HfSe2, sheet
functional: DFT (PBE)
calculated smallest direct gap: 1.493 eV

SnGeSiN4 (space group Cm), (001) plane strained biaxially by +1%
functional: GLLB-SC
calculated smallest direct gap: 2.209 eV

ordered ZnSn0.5Ge0.5O3 (space group R3), (0001) plane strained biaxially by -1%
functional: optB88-vdW
calculated smallest direct gap: 1.880 eV

ordered In0.5Ga0.5S, free-standing 2D crystal, in the InGaSe2 lattice
functional: DFT (PBE)
valence band maximum below the vacuum level: 6.10 eV

InSbTe3, free-standing 2D crystal
functional: DFT (PBEsol)
average in-plane Young's modulus Y_2D: 50.31 N/m

Sc2AlGaSiO8 (space group Cm)
functional: MACE-MPA-0 (machine-learned potential)
formation energy from the elements: -2.92 eV atom⁻¹

SiO2 (space group P6222), +1.6% biaxial strain in the (10-10) plane, other dimensions held
functional: non-SCC DFTB (tight binding)
strain energy E_s: 6.951 meV per atom
avg. in-plane stress (+ = tension): 5.202 GPa

cubic perovskite yttrium monoaluminate
functional: optB86b-vdW
average electron effective mass: 0.46 mₑ

AlBN2 (space group R3m)
functional: r2SCAN meta-GGA
atomic volume: 8.2 Å³ per atom

CsBSe3 (space group P2_1/c)
functional: DFT (PBEsol)
shortest bond length from Cs to its first coordination sphere: 3.597 Å
longest Cs–X distance (X = first-shell neighbor): 3.946 Å

In2AlP2As (space group Cm), +2% uniaxial strain along [010]
functional: DFT (PBEsol)
lattice parameter along the a axis: 13.57 Å
lattice parameter b: 4.182 Å
unit-cell edge length c: 5.736 Å
ρ: 4.421 g/cc
average nearest-neighbor distance ⟨d_NN⟩: 2.450 Å
shortest bond length from Al to its first coordination sphere: 2.360 Å

ordered MoS1.5Se0.5 (space group P-6m2), P-6m2 atomic arrangement with 15% mixed pairs
functional: DFT-LDA
calculated energy gap: 0.70 eV
measured: MoS1.5Se0.5 (alloy, P63/mmc): optical gap 1.79 eV (1 layer, photoluminescence)